How well do first-principles methods describe H2SeO4 (P212121)?

### Volume
| source | value | notes |
|---|---|---|
| SevenNet-l3i5+D3(BJ) (machine-learned potential) | 11.41 Å³/atom | calculated |
| r2SCAN+D3(BJ) | 10.83 Å³/atom | calculated |
| MACE-MPA-0+D3(BJ) (machine-learned potential) | 12.12 Å³/atom | calculated |
| r2SCAN+D4 | 11.04 Å³/atom | calculated |
| r2SCAN+rVV10 | 10.82 Å³/atom | calculated |
| rev-vdW-DF2 | 11.29 Å³/atom | calculated |
| measured | 11.54 Å³/atom | diffraction |

### Formation energy
| source | value | notes |
|---|---|---|
| r2SCAN+rVV10 | -0.783 eV/atom | calculated |
| r2SCAN+D4 | -0.772 eV/atom | calculated |
| measured | -530.1 kJ/mol, or -0.7849 eV/atom | formation enthalpy, 298 K |
| measured | -130.23 kcal/mol, or -0.80676 eV/atom | formation enthalpy, 298 K |

### Density
| source | value | notes |
|---|---|---|
| r2SCAN+rVV10 | 3.18 g/cm³ | calculated |
| r2SCAN+D3(BJ) | 3.177 g/cm³ | calculated |
| r2SCAN+D4 | 3.11 g/cm³ | calculated |
| measured | 2.95 g/cm³ | given as specific gravity |
| measured | 3 g/cm³ | - |
| measured | 3.004 g/cm³ | 288 K |
| measured | 2.961 g/cm³ | - |